Simulation summary

formula & symmetry & system & experimental value & functional & remark & result \\
\hline
Hf$_{2}$Pt$_{2}$Se$_{7}$Te & P3m1, #156 & 8 GPa & - & rVV10 & - & lowest zone-centre optic mode frequency (negative when imaginary) 32.04 1/cm \\
LuRhPtAu & Pmmm, #47 & - & - & HSE06 hybrid DFT & - & calculated energy gap 0.0 eV \\
MgSi$_{2}$O$_{5}$ & Cmcm, #63 & constrained to the MgTi$_{2}$O$_{5}$ lattice & - & DFT-LDA & - & calculated energy gap 2.7 eV \\
MoNi$_{5}$ & P$\bar{6}$2m, #189 & - & - & DFT (PBEsol) & - & elastic stiffness constant C$_{33}$ 426.4 GPa; elastic stiffness constant C$_{44}$ 65.17 GPa; Poisson's ratio from the Hill-averaged bulk and shear moduli 0.344; polycrystalline longitudinal sound velocity 6.144 km s⁻¹; transverse wave speed c$_{T}$ in a polycrystalline solid 2.997 km s⁻¹; Debye temperature (elastic) 449.6 K \\
AgHg$_{2}$LuSe$_{2}$S$_{2}$ & Cm, #8 & - & - & r2SCAN meta-GGA & - & ΔE$_{f}$ -0.7 eV/atom \\
SnGe$_{3}$Se$_{2}$STe & Pm, #6 & - & - & MVS & - & directionally averaged hole effective mass (harmonic mean) 0.664 m₀ \\
Cd$_{3}$TiRh$_{4}$ & P4/mmm, #123 & - & - & WC & - & N(E) within ~0.2 eV of E$_{F}$ 0.463 states/eV per atom \\
In$_{3}$GaAs$_{3}$Sb & Pm, #6 & uniaxial strain ∥ [001]: +0.75% & - & r2SCAN meta-GGA & without LO-TO splitting & highest Γ-point phonon frequency 223 1/cm \\
CaAlNi$_{4}$ & F$\bar{4}$3m, #216 & - & - & r2SCAN meta-GGA & - & mass density 6.255 g/cc; mean NN distance 2.540 angstrom; length of lattice vector a 6.843 angstrom; ⟨d⟩ from the Al site to its 16 NNs 2.866 angstrom \\
TiV$_{2}$MoO$_{6}$ & R3, #146 & biaxial ε$_{∥}$ = -2.4%, (11$\bar{2}$0) plane & - & PET-OMat-S (machine-learned potential) & without LO-TO splitting & highest Γ-point phonon frequency 641 1/cm \\
Ba8Si3GeO16 & Pm & - & - & DFT (PBEsol) & - & maximum zone-centre phonon frequency ω$_{max}$ of the modelled cell 902.6 1/cm; ΔH$_{mix}$ relative to Ba$_{2}$SiO$_{4}$ (Pnma) and Ba$_{2}$GeO$_{4}$ (Pnma) 1.975 meV atom⁻¹ \\
PbHg4S3Se2 & C2/m & on the lattice of PbCd4S3Se2 & - & HSE06 hybrid DFT & - & calculated energy gap 0.0 eV \\
Ta$_{4}$Mo & R$\bar{3}$m, #166 & uniaxial strain ∥ [11$\bar{2}$0]: +1.5% & - & r2SCAN meta-GGA & - & avg. transverse strain ε$_{T}$ -0.510 % \\
CsRbMg$_{3}$SiAs$_{4}$ & P2, #3 & sheared by +3% between the [010] and [100] axes & - & DD-RSH-CAM & - & calculated lowest direct band-gap energy E$_{dir}$ 2.159 eV \\
Hf$_{2}$Pt$_{2}$ZnHg & C2/m, #12 & biaxial ε$_{∥}$ = +0.8%, (001) plane & - & DFT (PBEsol) & - & cell volume per atom 18 Å³/atom \\
ScNbCo$_{4}$ & F$\bar{4}$3m, #216 & biaxial ε$_{∥}$ = +1%, (110) plane & - & PBEsol+DMFT & - & long-time d-shell moment in the paramagnet (maximum over sites) 0.252 Bohr magnetons; maximum short-time (τ = 0) d-shell moment 1.775 Bohr magnetons; quasiparticle mass enhancement 1.441 \\
BaAu$_{2}$Al$_{3}$ & P6/mmm, #191 & - & - & r2SCAN meta-GGA & - & N(E) within ~0.2 eV of E$_{F}$ 0.356 states/eV per atom; ħω_p (directional average) 5.772 eV; ab-plane unscreened plasma frequency 5.428 eV; c-axis Drude plasma frequency 6.405 eV; directionally averaged resistivity–mean free path product 13.60 10⁻¹⁶ Ω m²; resistivity–mean free path product in the basal plane 14.24 10⁻¹⁶ Ω m² \\
LaCuAl$_{3}$ & I4mm, #107 & - & - & r2SCAN meta-GGA & - & N(E) within ~0.2 eV of E$_{F}$ 0.260 states/eV per atom \\
Ta$_{2}$W$_{2}$O$_{11}$ & R$\bar{3}$m, #166 & - & - & r2SCAN+D3(BJ) & - & calculated energy gap 3.4 eV \\
GeSi$_{7}$ & Pm, #6 & - & - & PBEsol on HSE06 bands with spin–orbit coupling & - & directionally averaged electron mobility at 300 K 1394 cm²/Vs; μ$_{h}$ (300 K, directional average) 1995 cm²/Vs \\
Sr$_{2}$RuAlO$_{6}$ & Fm$\bar{3}$m, #225 & biaxial ε$_{∥}$ = +1%, (001) plane & - & HSE12s & not the ground state & magnetic moment 0.3 μ_B/atom \\
CsKAg$_{2}$O$_{4}$ & C2, #5 & - & - & HSE06 hybrid DFT & - & Cs–neighbour distance averaged over the 6 closest atoms 3.065 angstrom \\
Te2P2S & R-3m & - & - & DFT-LDA & - & directionally averaged hole effective mass (harmonic mean) 0.210 m₀; G$_{H}$ 30.17 GPa; VRH-averaged elastic modulus E 74.17 GPa; elastic stiffness constant C$_{11}$ 138.3 GPa; elastic stiffness constant C$_{12}$ 27.40 GPa \\
Au$_{3}$NbSeTe$_{3}$ & R3m, #160 & - & - & PET-OMAD-S (machine-learned potential) & - & cell volume per atom 29 Å³/atom \\
NaOsF$_{6}$ & R$\bar{3}$m, #166 & - & - & DFT (PBEsol) & - & directionally averaged hole effective mass (harmonic mean) 5.181 m₀; maximum spin magnetic moment on a single atom 1.583 Bohr magnetons \\
KSbS$_{2}$ & P$\bar{3}$m1, #164 & - & KSbS2 (C2/c): band gap = 1.67 eV (polycrystal, 300 K, database entry flagged as not calculated) & HISS & - & calculated lowest direct band-gap energy E$_{dir}$ 2.162 eV; directionally averaged hole effective mass (harmonic mean) 0.876 m₀; G$_{H}$ 25.04 GPa; VRH-averaged elastic modulus E 63.34 GPa; elastic stiffness constant C$_{11}$ 85.08 GPa; elastic stiffness constant C$_{12}$ 30.73 GPa \\
MgZnO2 & P-6m2 & at 4 GPa & MgZnO2 (alloy, P63mc): band gap = 4.5 eV (film) & HSE06 hybrid DFT & - & calculated energy gap 2.9 eV \\
MgY$_{2}$N & P6$_{3}$/mmc, #194 & - & - & rev-vdW-DF2 & - & N(E) within ~0.2 eV of E$_{F}$ 1.052 states/eV per atom \\
pyrite-type cadmium peroxide & - & biaxial ε$_{∥}$ = -3.6%, (110) plane & - & mBEEF & - & cell volume per atom 13 Å³/atom \\
Al4NP2Sb & P3m1 & on the lattice of Ga4NP2Sb & - & HSE06 hybrid DFT & without LO-TO splitting & highest Γ-point phonon frequency 717 1/cm \\
Mg$_{2}$LiAg & Fm$\bar{3}$m, #225 & - & - & DFT (PBEsol) & - & total EPC strength λ 0.250; average distance an electron travels between collisions at 300 K 20.90 nm \\
La$_{2}$CuO$_{2}$ & I4/mmm, #139 & - & - & SevenNet-l3i5 (machine-learned potential) & - & cell volume per atom 23 Å³/atom \\